DFT results

PBE+D3(BJ) run on Ge2CO2 (I-4m2), N substituting for O, under -0.5% of biaxial strain in the (001) plane (on the ordered crystal's own axes), 1 in 10 finished: calculated largest gap near EF = 0.924 eV, calculated energy gap between occupied and unoccupied states = 0.924 eV
HSE06 hybrid DFT run on barium calcium tungsten oxide (No. 87) finished: calculated largest gap near EF = 4.349 eV, calculated energy gap between occupied and unoccupied states = 4.349 eV [expt.: optical gap 3.6 eV (at room temperature, from the onset of optical absorption)]
HSE06@PBE run on Ga₂InN₃ (No. 156) finished: calculated largest gap near EF = 1.401 eV, calculated energy gap between occupied and unoccupied states = 1.401 eV
r2SCAN meta-GGA run on Ta₂ScLuO₈ (No. 5), neutral O-site vacancy (V_O) (site 2 of 4), 24-atom supercell finished: calculated largest gap near EF = 2.526 eV, calculated energy gap between occupied and unoccupied states = 1.393 eV